crystal & symmetry & system & functional & remark & calculated band gap [eV] & measured \\
\hline
TiCd$_{2}$ & P4/nmm, tetragonal & - & HISS & - & 0.00 & - \\
TiRh$_{2}$Zn & Fm$\bar{3}$m, cubic & - & hybrid DFT (HSE06) & - & 0.00 & - \\
Ca2CuIn & P4/mmm & on the lattice of Ca2AgIn & hybrid DFT (HSE06) & - & 0.00 & - \\
AgTlS & P$\bar{6}$m2, hexagonal & - & N12-SX & - & 0.40 & - \\
ordered Mg$_{0.75}$Hg$_{0.25}$Te & Pm, monoclinic & cell parameters taken from Cd$_{3}$HgTe$_{4}$ & HSE03 & - & 1.59 & - \\
AgMnO2 & C2/m & +2% biaxial strain in the (100) plane & TPSS & not the ground state & 0.00 & unstrained AgMnO2 (C2/m): band gap 1.43 eV (powder, indirect optical transition) \\
TaTi$_{3}$ & I4/mmm, tetragonal & cell parameters taken from TaAl$_{3}$ & PBEsol+DMFT & - & 0.00 & unstrained TaTi3 (phase not stated): band gap 0 eV (a metal, no gap) \\
AcZn$_{2}$PAs$_{3}$N & Cm, monoclinic & - & hybrid DFT (HSE06) & - & 0.84 & - \\
ZrVP & P$\bar{6}$2m, hexagonal & cell parameters taken from ZrMoP & hybrid DFT (HSE06) & - & 0.00 & - \\
LuMoO$_{4}$Cl & P$\bar{1}$, triclinic & - & hybrid DFT (HSE06) & - & 4.11 & - \\
Fr$_{2}$KTl$_{3}$Cl$_{6}$ & Amm2, orthorhombic & - & HISS+SOC & - & 4.04 & - \\
rhombohedral LaGaO3 & R-3c & - & DFT (r2SCAN) & - & 4.44 & LaGaO3 (orthorhombic perovskite, Pnma): band gap 4.4 eV \\